DFT results

| crystal | symmetry | case | observed | functional | remark | result |
|---|---|---|---|---|---|---|
| SnSiO$_{4}$ | #82 | (100) surface plane, 5.3 Å thick film | - | PBEsol | - | EA 5.24 eV |
| face-centered cubic titanium | - | neutral Ti self-interstitial (Ti$_{\mathrm{i}}$), 36-atom supercell, elemental reference states | - | PBEsol | - | defect formation enthalpy ΔH$_{f}$ 2.65 eV |
| WSSe | #12 | 2D sheet, 2-layer stack | WSSe (alloy, P63/mmc): optical gap 1.77 eV (1 layer, micro-photoluminescence peak) | rev-vdW-DF2 | - | calculated E$_{g}$^dir 1.476 eV |
| In3NPAs | P3m1 | neutral As vacancy, 24-atom cell, from the pure elements | - | MACE-MPA-0 (machine-learned potential) | - | defect formation enthalpy ΔH$_{f}$ 1.16 eV |
| Na2SeO4 | Fddd | neutral Se vacancy, 28-atom cell, from the pure elements | - | r2SCAN | - | defect formation enthalpy ΔH$_{f}$ 10.59 eV |
| ordered ZnS0.25Se0.25Te0.5(11-20) | P3m1 | 4.1 Å thick | - | PBEsol | - | specific surface energy 0.25 J m⁻² |
| Mg3Zn2O5 | I4/mmm | - | - | r2SCAN+D3(BJ)-ATM | - | calculated E$_{g}$^dir 4.000 eV |
| LiRuIn2 | Fm-3m | (110) surface, 6.8 Å film | - | r2SCAN | doubtful: it includes the strain energy of another functional's geometry | specific surface energy 1.04 J m⁻² |